W3Ag (Pm-3m), (111) surface, 6.9 Å film | GGA-PBEsol | E_vac − EF 5.28 eV
Ni3Fe (I4/mmm, no. 139), (100) surface, 7.0 Å thick | PW91 | computed bandgap energy 0.00 eV
SnGe7 (Cm) | optB86b-vdW | computed HOMO-LUMO energy gap ΔEHL 0.000 eV
NaO (sodium peroxide) (P31m, no. 157), substitutional nitrogen impurity at the oxygen site (NO) (site 1 of 2), site fraction 1/18 | r²SCAN | total spin moment ms of the cell 1 Bohr magnetons
Si (silicon) (C2/m, no. 12), (001) surface, 11.1 Å thick hydrogen-passivated film | GGA-PBEsol | electron affinity 3.77 eV
fcc titanium, (110) surface, 14.3 Å thick | GGA-PBE (remark: doubtful: it includes the strain energy of another functional's geometry) | surface energy 1.86 J/m² [observed: Ti (phase not stated): mean surface energy 1.7 J/m² (high temperature, printed temperature unit doubtful)]
CrMoN2 (P63/mmc), (10-10) surface, 12.0 Å film | GGA-PBE (remark: doubtful) | mean nearest-neighbour distance 2.041 Å | slab thickness d between the centres of the outermost atoms 11.04 Å | smallest interatomic separation 1.950 Å
GeSb2Se2Te2 (R3m, no. 160) | DFT-LDA (remark: doubtful: it includes the strain energy of another functional's geometry) | ΔEf -0.10 eV per atom
ZrBr (zirconium monobromide) (R-3m, no. 166) | PBE+D3(BJ) | ΔEf -1.18 eV per atom
fcc ruthenium, (001) surface, 15.1 Å thick | GGA-PBEsol | DOS within ~0.2 eV of EF 1.310 states/eV per atom
Mo2S3Se (P3m1), neutral Se vacancy, 24-atom cell | GFN1-xTB (tight binding) (remark: doubtful: it relaxed to a cell whose proportions differ from the given one's by over 8%) | computed largest energy gap near the Fermi level 0.417 eV | computed HOMO-LUMO energy gap ΔEHL 0.417 eV [observed: Mo2S3Se (alloy, P63/mmc): optical gap 1.79 eV (1 layer, photoluminescence)]
FeSi-type PtAl | GGA-PBEsol (remark: doubtful) | DOS within ~0.2 eV of EF 0.166 states/eV per atom
Y3Sc2InN6 (P2/m, no. 10), substitutional magnesium impurity at the scandium site (MgSc), site fraction 1/4 | r²SCAN | unit-cell edge length a 5.805 Å | lattice parameter b 3.361 Å | lattice constant c 8.212 Å | mean dopant–neighbour distance over the 6 closest atoms 2.404 Å | volumetric strain based on volume per atom -0.061 %
Mo3WGe4Si4 (I4mm, no. 107) | PET-OMat-S (machine-learned potential) | bulk modulus K 177 GPa
SnSiC2 (P3m1) | PBE+D3(BJ) | computed largest energy gap near the Fermi level 0.785 eV | computed HOMO-LUMO energy gap ΔEHL 0.785 eV
PtNiSi2 (Pmc21, no. 26), (010) surface, 17.6 Å thick | GGA-PBE | E_vac − EF 4.70 eV